Simulation summary

## Mg3Zn5SSe7 (space group Pm), +3% biaxial strain in the (010) plane
PET-OMat-S (machine-learned potential) results
volume: 25.3 Å³/atom

## Hf4ZrN5 (space group R-3m), at 6 GPa
DFT (PBEsol) results
lattice constant a: 3.163 Å
lattice constant c: 38.76 Å
density: 12.99 g/cm³
mean distance to the nearest neighbour: 2.226 Å
shortest distance from Zr to its first shell of neighbours: 2.273 Å
longest distance from Zr to its first shell of neighbours: 2.273 Å

## TaWSi2 (space group #187)
DFT-LDA results
remark: without LO-TO splitting
highest zone-center phonon frequency: 432 cm-1

## cubic TiBaO3
PET-OMat-S (machine-learned potential) results
bulk modulus: 160 GPa
experiment: bulk modulus = 200 GPa (cubic perovskite)

## Bi3InSc2 (space group #187)
PET-OMat-S (machine-learned potential) results
volume: 30.1 Å³/atom

## ordered GaTe0.75Se0.25 (space group #156), +2% [0001] uniaxial strain
PBE+D3(BJ) results
remark: doubtful
mean electron effective mass: 0.27 m_e

## CaSiO3 (space group #167)
DFT (PBE) results
lowest optical phonon at the zone centre (negative if imaginary): 56.03 cm⁻¹
mean electronic relative permittivity: 3.829
long-wavelength refractive index (mean over directions): 1.957
birefringence (extraordinary less ordinary index): -0.007
experiment: CaSiO3 (wollastonite, P-1): refractive index = 1.61 (at 589 nm, anisotropic crystal), size of the birefringence = 0.014 (single crystal, at 589 nm)

## Y2ScAlN4 (space group R3m), R3m order with 30% unlike pairs
DFT (PBEsol) results
formation energy: -1.66 eV/atom

## Cu3AuGe4 (space group #10)
DFT (PBEsol) results
density of states within about 0.2 eV of the Fermi level: 0.342 states/eV per atom

## TaNbW2C2N2 (space group Pmm2), +1.5% biaxial strain in the (001) plane
MACE-MPA-0 (machine-learned potential) results
volume: 10.7 Å³/atom

## MoTiC2 (space group #166), pressurized to 9 GPa
PET-MAD-S 1.6 (machine-learned potential) results
volume: 9.9 Å³/atom

## SnCo2Hf2 (space group #127)
DFT (PBE) results
net magnetic moment: 0.00 μB/atom

## Zr3CN (space group #148), -3% (0001) biaxial strain
r2SCAN meta-GGA results
density of states within about 0.2 eV of the Fermi level: 0.633 states/eV per atom

## V2TiZrN4 (space group #10), biaxially strained by +2.4% in the (001) plane, cell otherwise fixed
r2SCAN meta-GGA results
remark: doubtful
density of states within about 0.2 eV of the Fermi level: 0.570 states/eV per atom
energy relative to the unstrained cell: 22.17 meV/atom
mean in-plane stress, positive in tension: 14.80 GPa

## ordered CdS0.5Se0.5 (space group #156)
Stillinger-Weber (force field) results
elastic constant C44: 33.44 GPa
Poisson's ratio (Hill average): 0.240
longitudinal speed of sound in a polycrystal: 4.448 km/s
transverse speed of sound in a polycrystal: 2.602 km/s
elastic Debye temperature: 289.1 K

## PtTe2 (space group #164)
PBE+D3(BJ) results
volume: 24.1 Å³/atom
experiment: volume = 24.43 Å³/atom (diffraction)

## austenitic GaMnNi2, -0.75% [111] uniaxial strain
DFT (PBE) results
density of states within about 0.2 eV of the Fermi level: 0.675 states/eV per atom
mean Fermi velocity: 4.230 10⁵ m/s
spin polarisation near the Fermi level: -33.08 %
largest spin moment on one atom: 3.204 μB
experiment: unstrained GaMnNi2 (L2_1, Fm-3m): ordered moment = 2.74 μB (for Mn, extrapolated to 0 K, polarised neutron scattering)

## W3ZrSe8 (space group Pmm2), +1% uniaxial strain along [001]
GFN1-xTB (tight binding) results
density of states within about 0.4 eV of the Fermi level: 0.314 states/eV per atom
energy relative to the unstrained cell: 0.692 meV/atom
uniaxial stress, positive in tension: 1.159 GPa

## Al3Ni2Co2 (space group #166), -1.2% (0001) biaxial strain
MEAM (force field) results
energy relative to the unstrained cell: 2.049 meV/atom
mean in-plane stress, positive in tension: -2.212 GPa

## YN (space group P-6m2)
DFT (PBE) results
energy relative to the rocksalt structure: 472.4 meV/atom

## BaSi2 (space group #166)
r2SCAN meta-GGA results
volume: 26.5 Å³/atom
experiment: BaSi2 (P-3m1): volume = 25.20 Å³/atom (diffraction)

## ordered Ga0.5Al0.5Sb (space group #8)
MACE-MPA-0+D3(BJ) (machine-learned potential) results
shear modulus (Hill average): 25.98 GPa
Young's modulus (Hill average): 67.78 GPa
Poisson's ratio (Hill average): 0.305
Vickers hardness (empirical estimate): 3.922 GPa
longitudinal speed of sound in a polycrystal: 4.339 km/s
transverse speed of sound in a polycrystal: 2.300 km/s
experiment: Ga0.5Al0.5Sb (alloy, F-43m): Knoop hardness = 335 kgf/mm² (polycrystal)

## B2 TiRu (space group Pm-3m)
revPBE results
bulk modulus: 208 GPa

## ordered CdSe0.5Te0.5 (space group #160)
Stillinger-Weber (force field) results
volume: 30.7 Å³/atom

## Zn2HgCdS4 (space group #8)
r2SCAN meta-GGA results
shortest distance from Hg to its first shell of neighbours: 2.516 Å
longest distance from Hg to its first shell of neighbours: 2.545 Å

## AlPtCoTi (space group #47)
DFT (PBE) results
net magnetic moment: 0.23 μB/atom

## Pt3PdGe4 (space group Pm), +2% uniaxial strain along [010]
AM05 results
theoretical band gap: 0.00 eV

## ordered In0.5Ga0.5P (space group #156)
HSE06@PBE results
theoretical band gap: 1.46 eV
experiment: In0.5Ga0.5P (alloy): band gap = 1.99 eV (13 K, direct)

## Sn2MoS3Se3 (space group #8)
optB88-vdW results
volume: 24.5 Å³/atom

## Sn3TiS8 (space group #166), in the unit cell of ZrSn3S8
DFT (PBEsol) results
mean electron effective mass: 0.60 m_e

## La2YLuO6 (space group P3m1)
MACE-MPA-0 (machine-learned potential) results
formation energy: -3.60 eV/atom

## ordered Hf0.5Zr0.5S2 (space group #12), -0.5% (100) biaxial strain
PBE+D3(BJ) results
hole mass (harmonic mean over directions): 0.630 m_e
energy relative to the unstrained cell: 0.629 meV/atom
mean in-plane stress, positive in tension: -0.844 GPa